Bi1 Sb1 Te3 (Pmn2_1) | HSE06+D3(BJ) | theoretical widest gap in the density of states around E_F 0.868 eV | theoretical ε(lowest unoccupied) − ε(highest occupied) 0.868 eV
Mg1 Se2 Te1 Zn2 (P3m1), P on the Se site (site 4 of 4), 1 in 12 | HSE | theoretical widest gap in the density of states around E_F 1.699 eV | theoretical ε(lowest unoccupied) − ε(highest occupied) 0.000 eV
As3 Be4 Rb1 (P4/mmm), neutral native Be interstitial, 64-atom cell | HSE | theoretical widest gap in the density of states around E_F 1.066 eV | theoretical ε(lowest unoccupied) − ε(highest occupied) 0.000 eV
F6 Mg1 Rb2 Zn1 (P4/mmm) | mBJ | theoretical widest gap in the density of states around E_F 7.827 eV | theoretical ε(lowest unoccupied) − ε(highest occupied) 7.827 eV
In2Al9GeAs2Sb10 (P3m1), middle pair | HSE | theoretical widest gap in the density of states around E_F 0.271 eV | theoretical ε(lowest unoccupied) − ε(highest occupied) 0.000 eV
As5 Ga2 In4 P1 (Pmm2) | HISS | theoretical widest gap in the density of states around E_F 1.113 eV | theoretical ε(lowest unoccupied) − ε(highest occupied) 1.113 eV
Al5 In1 Sb6 (P3m1), Sn on the In site, 1 in 4 | r²SCAN | theoretical widest gap in the density of states around E_F 0.680 eV | theoretical ε(lowest unoccupied) − ε(highest occupied) 0.000 eV
K2 N4 Ti1 W1 (I-4), neutral K vacancy (site 1 of 2), 40-atom cell | HSE | theoretical widest gap in the density of states around E_F 2.840 eV | theoretical ε(lowest unoccupied) − ε(highest occupied) 0.000 eV
Cu2 Ga2 Se1 Te3 (C2), Zn on the Ga site, 1 in 8 | PBEsol+D3(BJ) | theoretical widest gap in the density of states around E_F 0.422 eV | theoretical ε(lowest unoccupied) − ε(highest occupied) 0.000 eV
WMoS3Se (Cm), neutral Se-on-S antisite (site 2 of 3), 36-atom cell | HSE06+D3(BJ) | theoretical widest gap in the density of states around E_F 1.358 eV | theoretical ε(lowest unoccupied) − ε(highest occupied) 1.358 eV
Bi2 Ca1 O6 Sn1 (R3), Ga on the Sn site, 1 in 4 | mBJ | theoretical widest gap in the density of states around E_F 3.791 eV | theoretical ε(lowest unoccupied) − ε(highest occupied) 0.000 eV
stishovite (SiO2) (P4_2/mnm), Be on the Si site, 1 in 16 | EV93 | theoretical widest gap in the density of states around E_F 5.873 eV | theoretical ε(lowest unoccupied) − ε(highest occupied) 0.000 eV; vs experiment: undoped SiO2 (P42/mnm): optical gap 8.75 eV (single crystal, 290 K, optical absorption threshold)
Mg3MoN4 (Pmn21), Ag substituting for Mg (site 1 of 2), 1 in 12 | TASK | theoretical widest gap in the density of states around E_F 2.847 eV | theoretical ε(lowest unoccupied) − ε(highest occupied) 0.348 eV
Ga4 In4 Se7 Te1 (P1) | M06-SX | theoretical widest gap in the density of states around E_F 0.819 eV | theoretical ε(lowest unoccupied) − ε(highest occupied) 0.819 eV
Al7 As7 In1 Sb1 (Cm), Sn on the As site (site 1 of 7), 1 in 21 | PBEsol+D3(BJ) | theoretical widest gap in the density of states around E_F 0.927 eV | theoretical ε(lowest unoccupied) − ε(highest occupied) 0.000 eV
O6 Pt1 Sr1 W1 (P312), neutral F at an interstitial site, 27-atom cell | r²SCAN+D3(BJ)-ATM (remark: doubtful) | theoretical widest gap in the density of states around E_F 1.597 eV